Calculated properties

PBE run on cubic Laves phase Al₂La (Fd3̄m, #227) finished: density of states within about 0.2 eV of the Fermi level = 0.620 states/eV per atom
PBE run on ZrB₂ (P6/mmm, #191), keeping the TiB₂ lattice finished: density of states within about 0.2 eV of the Fermi level = 0.095 states/eV per atom
r²SCAN run on NbTiMo (I4mm, #107) finished: density of states within about 0.2 eV of the Fermi level = 1.329 states/eV per atom, mean Fermi velocity = 3.232 10⁵ m/s
r²SCAN run on Al (Fm-3m), +1% biaxial strain in the (110) plane, other dimensions held finished: density of states within about 0.2 eV of the Fermi level = 0.373 states/eV per atom, mean Fermi velocity = 14.94 10⁵ m/s, Drude plasma energy (mean over directions) = 12.38 eV, resistivity times mean free path, ρλ (mean over directions) = 5.302 10⁻¹⁶ Ω m², energy relative to the unstrained cell = 2.076 meV/atom, mean in-plane stress, positive in tension = 2.111 GPa [measured: unstrained Al (Fm-3m): plasma energy = 14.98 eV, product of resistivity and mean free path = 7.6 10⁻¹⁶ Ω m² (single crystal, by Fuchs' model, residual resistivity against thickness)]
PBEsol run on nickeline (NiAs) (P6₃/mmc, #194) finished: density of states within about 0.2 eV of the Fermi level = 0.567 states/eV per atom, Drude plasma energy (mean over directions) = 6.551 eV, Drude plasma energy (in the basal plane) = 6.513 eV, Drude plasma energy (along c) = 6.627 eV, resistivity times mean free path, ρλ (mean over directions) = 8.001 10⁻¹⁶ Ω m², resistivity times mean free path, ρλ (in the basal plane) = 8.166 10⁻¹⁶ Ω m²
PBE run on B2 SrCd, applied [001]–[110] shear of +2.25% finished: density of states within about 0.2 eV of the Fermi level = 0.686 states/eV per atom, mean Fermi velocity = 5.744 10⁵ m/s
PBEsol run on Li₂RhIn (F4̄3m, #216) finished: density of states within about 0.2 eV of the Fermi level = 0.355 states/eV per atom, mean Fermi velocity = 7.508 10⁵ m/s, shear modulus (Hill average) = 27.40 GPa, Young's modulus (Hill average) = 73.73 GPa, elastic constant C11 = 93.95 GPa, elastic constant C12 = 72.17 GPa
optB86b-vdW run on Cu (Fm-3m) finished: density of states within about 0.2 eV of the Fermi level = 0.296 states/eV per atom, mean Fermi velocity = 11.07 10⁵ m/s, Drude plasma energy (mean over directions) = 9.064 eV, resistivity times mean free path, ρλ (mean over directions) = 6.653 10⁻¹⁶ Ω m² [measured: plasma energy = 9 eV (approximate, Drude plasma energy)]
MS2 run on Nb (Im3̄m, #229) finished: density of states within about 0.2 eV of the Fermi level = 1.528 states/eV per atom, mean Fermi velocity = 5.561 10⁵ m/s
WC run on Nb₂C (P3̄m1, #164) finished: density of states within about 0.2 eV of the Fermi level = 0.474 states/eV per atom, mean Fermi velocity = 3.051 10⁵ m/s
LDA run on Heusler LuPd₂In finished: density of states within about 0.2 eV of the Fermi level = 0.448 states/eV per atom, mean Fermi velocity = 7.284 10⁵ m/s
LDA run on Mg₃S₂ (R32, #155) finished: density of states within about 0.2 eV of the Fermi level = 0.486 states/eV per atom
r²SCAN run on WCu₂Pt (P4/mmm, #123) finished: density of states within about 0.2 eV of the Fermi level = 1.046 states/eV per atom, mean Fermi velocity = 3.044 10⁵ m/s, shear modulus (Hill average) = 35.33 GPa, Young's modulus (Hill average) = 100.6 GPa, elastic constant C11 = 301.2 GPa, elastic constant C12 = 243.9 GPa
PBE run on rock-salt NbC finished: density of states within about 0.2 eV of the Fermi level = 0.372 states/eV per atom, mean Fermi velocity = 7.988 10⁵ m/s, shear modulus (Hill average) = 202.9 GPa, Young's modulus (Hill average) = 497.4 GPa, elastic constant C11 = 662.5 GPa, elastic constant C12 = 121.8 GPa [measured: shear modulus = 188 GPa (B1, 300 K), Young's modulus = 429 GPa (polycrystal, 300 K, nanoindentation), C11 = 620 GPa (rock salt, single crystal), C12 = 200 GPa (rock salt, single crystal)]
r²SCAN run on 3R-CaSi2 (R-3m), at 4 GPa finished: density of states within about 0.2 eV of the Fermi level = 0.194 states/eV per atom, mean Fermi velocity = 3.992 10⁵ m/s
LDA run on Li3Au (Fm-3m), +3% uniaxial strain along [001], other dimensions held finished: density of states within about 0.2 eV of the Fermi level = 0.329 states/eV per atom, mean Fermi velocity = 7.254 10⁵ m/s, energy relative to the unstrained cell = 1.674 meV/atom, uniaxial stress, positive in tension = 1.183 GPa
r²SCAN+rVV10 run on ZrHf₂C₃ (P3̄m1, #164) finished: density of states within about 0.2 eV of the Fermi level = 0.122 states/eV per atom
revPBE run on fluorite-type PtAl₂ (Fm3̄m, #225) finished: density of states within about 0.2 eV of the Fermi level = 0.389 states/eV per atom, mean Fermi velocity = 9.996 10⁵ m/s
r²SCAN+D3(BJ) run on NbC2 (P6/mmm) finished: density of states within about 0.2 eV of the Fermi level = 0.433 states/eV per atom, mean Fermi velocity = 8.493 10⁵ m/s
PBEsol run on θ-Al₂Cu, external pressure of 3 GPa finished: density of states within about 0.2 eV of the Fermi level = 0.331 states/eV per atom, shear modulus (Hill average) = 46.87 GPa, Young's modulus (Hill average) = 124.6 GPa, elastic constant C11 = 199.2 GPa, elastic constant C12 = 90.42 GPa, elastic constant C13 = 75.26 GPa [measured: Al2Cu (I4/mcm) at ambient pressure: shear modulus = 41.4 GPa (4.2 K, ultrasonic pulse-echo); Al2Cu (theta phase, I4/mcm) at ambient pressure: Young's modulus = 109.9 GPa (4.2 K, pulse-echo-overlap ultrasound)]
r²SCAN run on B11 ZrAg, external pressure of 12 GPa finished: density of states within about 0.2 eV of the Fermi level = 0.494 states/eV per atom, mean Fermi velocity = 5.514 10⁵ m/s, Drude plasma energy (mean over directions) = 4.861 eV, Drude plasma energy (in the basal plane) = 4.997 eV, Drude plasma energy (along c) = 4.576 eV, resistivity times mean free path, ρλ (mean over directions) = 12.41 10⁻¹⁶ Ω m²
PBEsol run on NaZnSb (P4/nmm, #129), ε_biax = +1% in the (001) plane finished: density of states within about 0.2 eV of the Fermi level = 0.120 states/eV per atom, Drude plasma energy (mean over directions) = 1.855 eV, Drude plasma energy (in the basal plane) = 2.231 eV, Drude plasma energy (along c) = 0.607 eV, resistivity times mean free path, ρλ (mean over directions) = 77.20 10⁻¹⁶ Ω m², resistivity times mean free path, ρλ (in the basal plane) = 56.42 10⁻¹⁶ Ω m²
PBEsol run on CsCl-type VRu, applied [001]–[110] shear of +5.4% finished: density of states within about 0.2 eV of the Fermi level = 1.544 states/eV per atom, mean Fermi velocity = 3.083 10⁵ m/s, Drude plasma energy (mean over directions) = 5.981 eV, resistivity times mean free path, ρλ (mean over directions) = 5.117 10⁻¹⁶ Ω m², energy relative to the unstrained cell = 13.87 meV/atom, shear stress = 6.142 GPa
r²SCAN run on beta-PdCu (remark: doubtful) finished: density of states within about 0.2 eV of the Fermi level = 0.577 states/eV per atom
PBE run on NiCuAl₃ (P3m1, #156) finished: density of states within about 0.2 eV of the Fermi level = 0.203 states/eV per atom
LDA (VWN) run on HfZr₂CN₂ (P3m1, #156) finished: density of states within about 0.2 eV of the Fermi level = 0.287 states/eV per atom
LDA run on bcc W, ε_biax = +2% in the (111) plane finished: density of states within about 0.2 eV of the Fermi level = 0.472 states/eV per atom, mean Fermi velocity = 8.098 10⁵ m/s, Drude plasma energy (mean over directions) = 7.855 eV, Drude plasma energy (in the basal plane) = 7.801 eV, Drude plasma energy (along c) = 7.964 eV, resistivity times mean free path, ρλ (mean over directions) = 7.861 10⁻¹⁶ Ω m² [measured: W (Im-3m): product of resistivity and mean free path = 10.1 10⁻¹⁶ Ω m² (film, by Fuchs' model, Fuchs-Sondheimer fit of resistivity against thickness); unstrained W (Im-3m): plasma energy = 7 eV (infrared surface-wave interferometry), plasma energy = 6.2 eV (295 K, Drude fit)]
WC run on TiRu₂Ga (P4/mmm, #123) finished: density of states within about 0.2 eV of the Fermi level = 0.602 states/eV per atom, mean Fermi velocity = 3.965 10⁵ m/s
r²SCAN run on A15 Nb₃Sb, external pressure of 9 GPa (remark: doubtful) finished: density of states within about 0.2 eV of the Fermi level = 0.414 states/eV per atom
PW91 run on TaAl₂ (I4/mmm, #139) finished: density of states within about 0.2 eV of the Fermi level = 0.638 states/eV per atom, mean Fermi velocity = 5.147 10⁵ m/s
PBE run on famatinite Cu₃SbS₄ finished: density of states within about 0.2 eV of the Fermi level = 0.289 states/eV per atom
PBE run on NiAgCu₂ (I4/mmm, #139) (remark: doubtful) finished: density of states within about 0.2 eV of the Fermi level = 0.432 states/eV per atom